Computed values

| Formula | Symmetry | Method | V/N [Å3/atom] | experiment |
|---|---|---|---|---|
| bismuth oxyselenide | #139 | DFT (r2SCAN) | 18.7 | volume = 18.49 Å³/atom (diffraction) |
| MnInV2O8 | C2/m | DFT (LDA) | 12.1 | - |
| PtNiGeSi | #26 | DFT-PBEsol | 14.0 | - |
| fluorite-type platinum dialuminide | - | SevenNet-l3i5 (machine-learned potential) | 17.5 | volume = 17.20 Å³/atom (diffraction) |
| RbKTiCl6 | #216 | DFT-PBEsol | 26.3 | - |
| Ti4Al3Si4Ge | #5 | PW91 | 15.4 | - |
| CsRb4Ca2As3 | #139 | AM05 | 36.7 | - |
| AgIr3 | #221 | MACE-MPA-0 (machine-learned potential) | 14.9 | - |